Computed values

LiH2I (space group P2_1/m), +0.75% biaxial strain in the (001) plane / rev-vdW-DF2 / volume 20 Å³/atom
BiScOS2 (space group P4/nmm) / MACE-MPA-0 (machine-learned potential) / volume 20 Å³/atom
IrGe4 (space group P3_121), -3% biaxial strain in the (0001) plane / DFT-HSE06 / volume 17 Å³/atom
Hf4BC3 (space group Pm-3m) / DFT-PBEsol / volume 13 Å³/atom
pentaerythritol (C5H12O4), at 8 GPa / HSE06+D3 / volume 6 Å³/atom; vs experimental value: C5H12O4 (I-4) at ambient pressure: volume 7.49 Å³/atom (15 K, diffraction)
AgCu2Al4 (space group Cmmm) / MS0 / volume 15 Å³/atom
BeCuGaSe3 (space group P1), Cm order with 71% unlike pairs / DFT-r2SCAN / volume 20 Å³/atom
Cu2HgSnTe4 (space group I-42m), +1.2% uniaxial strain along [001] / PET-OMat-S (machine-learned potential) / volume 31 Å³/atom
ZrMoSi (space group Pnma), -2% biaxial strain in the (100) plane / GAM / volume 16 Å³/atom
Nb6FeBi2 (space group P-62m) / DFT-r2SCAN / volume 19 Å³/atom
C2I4O2Pt2 (space group C2/c), at 2 GPa / r²SCAN+D3(BJ) / volume 25 Å³/atom
La2AgAuIn4 (space group Amm2) / PET-OMat-S (machine-learned potential) / volume 25 Å³/atom
Sn3Ti2SSe9 (space group P3m1) / rev-vdW-DF2 / volume 24 Å³/atom
IrRh7 (space group Fm-3m) / GFN1-xTB (tight binding) / volume 14 Å³/atom
Ag5Ge (space group Amm2) / DFT-PBEsol / volume 17 Å³/atom
VRh7 (space group P-6m2) / DFT-r2SCAN / volume 14 Å³/atom
NbWCo10 (space group P312), at 3 GPa / optPBE-vdW / volume 12 Å³/atom
Hg2MgSTe2 (space group I-4m2), -0.5% biaxial strain in the (110) plane / DFT-PBEsol / volume 31 Å³/atom
Y3FeGa5 (space group P-62m) / DFT (LDA) (remark: doubtful) / volume 18 Å³/atom
CsTlVF2Br4 (space group I-4m2) / DFT-r2SCAN / volume 30 Å³/atom
Ga6PAs2Sb3 (space group P1) / DFT-r2SCAN / volume 25 Å³/atom
Ga3AlNAs3 (space group P3m1) / PET-OMat-S (machine-learned potential) / volume 21 Å³/atom
WIr7 (space group Fm-3m) / GFN1-xTB (tight binding) / volume 15 Å³/atom
Ni3N (space group P6322), -1% uniaxial strain along [11-20] / DFT-PBEsol / volume 9 Å³/atom
L10 iron platinum (space group P4/mmm) / SCAN+rVV10 / volume 13 Å³/atom; vs experimental value: volume 13.70 Å³/atom (diffraction)
Hf2Zr2Se7Te (space group Pm) / MACE-MPA-0+D3(BJ) (machine-learned potential) / volume 25 Å³/atom
PdS2Br6 (space group P-1), at 4 GPa / optB88-vdW / volume 24 Å³/atom
indium(III) nitride (space group F-43m), at 15 GPa / optB86b-vdW / volume 14 Å³/atom; vs experimental value: InN (P63mc) at ambient pressure: volume 15.39 Å³/atom (diffraction)
Pb6SSeTe4 (space group Cm), -3% biaxial strain in the (100) plane / DFT-r2SCAN / volume 31 Å³/atom
Hf3RuRh2 (space group P4/mmm), at 4 GPa / DFT-PBEsol / volume 16 Å³/atom
PdRuF6 (space group R-3) / SevenNet-0 (machine-learned potential) / volume 14 Å³/atom
ferrous sulfide (space group P-6m2) / DFT-r2SCAN (remark: not the ground state; doubtful) / volume 15 Å³/atom; vs experimental value: FeS (P-62c): volume 15.08 Å³/atom (294 K, diffraction)